ordered Cd0.75Zn0.25S [P-43m, no. 215], +1% (001) biaxial strain; DFT (r2SCAN); static k value: 9.1
Ba2ZrSnO6 [P4/mmm, no. 123]; DFT (LDA); m_e*: 0.32 m_e
delta′-Ti2N, +2% (001) biaxial strain; DFT-PBEsol; strain along the (001) plane normal: -1.188 %
orthorhombic GeSe, -0.8% (100) biaxial strain; rev-vdW-DF2; E_strain: 1.040 meV per atom; average of the two in-plane principal stresses (tension taken as positive): -0.831 GPa
LuBO3 [Pnma, no. 62], at p = 3 GPa; DFT-PBEsol (remark: doubtful); volume: 9.7 Å^3/atom [expt.: LuBO3 (R-3c) at ambient pressure: volume 11.31 Å³/atom (diffraction)]
CrMoC2 [R-3m, no. 166]; PET-OMat-S (machine-learned potential); volume: 9.5 Å^3/atom
ZrO2 [Pca21]; HSE06@PBE; theoretical E_g^dir: 6.022 eV [expt.: ZrO2 (monoclinic, P21/c): smallest direct gap 5.3 eV (electron energy loss spectroscopy)]
WTiSSe3 [P3m1, no. 156], +1% (0001) biaxial strain; DFT (LDA); volume: 19.7 Å^3/atom
wurtzite ZnSe, +3% biaxial strain in (0001), no Poisson relaxation; PET-OMAD-S+D3(BJ) (machine-learned potential); E_strain: 18.50 meV per atom; average of the two in-plane principal stresses (tension taken as positive): 4.212 GPa
ordered ZnSe0.5S0.5 [P-4m2, no. 115]; LDA (VWN); theoretical energy gap: 1.45 eV
hexagonal Mo5Si3; DFT-PBE; enthalpy of formation: -0.31 eV atom⁻¹ [expt.: Mo5Si3 (I4/mcm): formation enthalpy -74 kcal/mol, or -0.401 eV/atom (298 K)]
Si7C [P3m1, no. 156], +1.6% [11-20] uniaxial strain; GFN1-xTB (tight binding); E_strain: 0.867 meV per atom; uniaxial stress (+ tensile, − compressive): 1.368 GPa
LaMg4Si3 [P4/mmm, no. 123]; LAK; density of states N(E) averaged over approximately E_F ± 0.2 eV: 0.276 states/eV per atom
Sn3GeSi2N8 [Pm, no. 6], +1% (100) biaxial strain; DFT-PBE (remark: doubtful); directionally averaged hole effective mass (harmonic mean): 1.659 m_e
Y2PdCdSn4 [P4/mmm]; TPSS; density of states N(E) averaged over approximately E_F ± 0.2 eV: 0.445 states/eV per atom
RuCo3Ni [R3m, no. 160]; PET-OMat-S (machine-learned potential); compression modulus: 198 GPa
BaHgPb [C2/m, no. 12], +1.5% (001) biaxial strain; DFT-PBEsol; volume: 32.6 Å^3/atom
ordered PbS0.5Se0.5, 2D sheet; DFT-PBE (remark: doubtful); VBM depth below vacuum: 4.42 eV
PbSiAs2 [R3m]; PBE+D3(BJ); enthalpy of formation: 0.15 eV atom⁻¹
HfO2 [P42/mnm, no. 136], constrained to the TiO2 lattice; DFT-PBEsol; directionally averaged hole effective mass (harmonic mean): 2.290 m_e
Zr3O [P6322, no. 182]; DFT-PBE; volume: 18.0 Å^3/atom [expt.: Zr3O (R-3c): volume 17.83 Å³/atom (diffraction)]
CrN [I4/mmm, no. 139], +2% [001] uniaxial strain; DFT-PBEsol; average lateral strain: -0.257 %
3R-MoSe2 [R3m]; rev-vdW-DF2; volume: 20.5 Å^3/atom
InAlAsP [Pm, no. 6]; SevenNet-0 (machine-learned potential); softest optical mode frequency at q = 0 (negative if unstable): 59.94 1/cm